We ran vdW-DF-C09 on SiC [P63/mmc] and found that its formation energy from the elements is 0.49 eV/atom. In experiments on SiC (β, cubic, F-43m), the formation enthalpy is -65.3 kJ/mol (298 K). When TiNi2Au [Fm-3m] is calculated with EAM (force field), the V/N is 14.2 A^3/atom. When KScTi2O6 [Amm2] is calculated with LDA (remark: doubtful: it includes the strain energy of another functional's geometry), the formation energy from the elements is -3.46 eV/atom. When LiNaSe4Y2 [#8] is calculated with r²SCAN, the D_calc is 4.482 g cm⁻³, the average distance from each atom to its closest neighbor is 2.801 Å, the cell length a is 13.53 Å, the cell length b is 4.106 Å, the lattice parameter c is 7.113 Å and the conventional unit-cell parameter β is 101.0 °. When CaCH2O3Cl [C2/m] (-1.5% biaxial strain in the (001) plane) is calculated with r²SCAN (remark: doubtful), the effective mass of electrons is 3.01 m₀. When BaCdSn2 [Amm2] is calculated with GGA-PBEsol (remark: doubtful), the average Fermi velocity is 6.019 10⁵ m/s. We ran GGA-PBE on zirconium germanate (ZrGeO4) [#65] (P = 4.5 GPa) and found that its calculated direct band gap is 1.526 eV. We ran GFN1-xTB (tight binding) on CGe3 [#187] and found that its bulk modulus K is 76 GPa. We ran GGA-PBEsol on Ge2O8SiSn [#35] and found that its effective mass of electrons is 0.25 m₀. When InVO4 [I41/amd] is calculated with PET-OMAD-S (machine-learned potential), the V/N is 12.2 A^3/atom. When InVO4 (Cmcm) is measured, the volume is 13.53 Å³/atom (diffraction). When TiN [P63/mmc] (+2% uniaxial strain along [11-20], other dimensions held) is calculated with BLYP, the density of states within about 0.2 eV of the Fermi energy is 0.536 states/eV per atom. We ran GGA-PBEsol on GaInSb2 [#156] (-1.5% [0001] uniaxial strain) and found that its V/N is 31.3 A^3/atom. When Ge3O8Sn3Zn2 [#99] (using the Zn2Cd3Sn3O8 cell parameters) is calculated with rev-vdW-DF2, the average distance from each atom to its closest neighbor is 2.155 Å and the mean distance between the germanium site and the 4 closest atoms is 2.193 Å. We ran GGA-PBE on an atomically thin sheet of cupric oxide (CuO) (using the SnO cell parameters) and found that its density of states within about 0.4 eV of the Fermi energy is 0.427 states/eV per atom. When Cu2ZrP2 [P-3m1] (-1.2% uniaxial strain along [0001]) is calculated with GGA-PBEsol (remark: doubtful), the longitudinal stress in uniaxial tension (+) or compression (−) is -2.040 GPa. We ran RPBE on CdGeLa2 [#38] and found that its calculated band gap is 0.00 eV.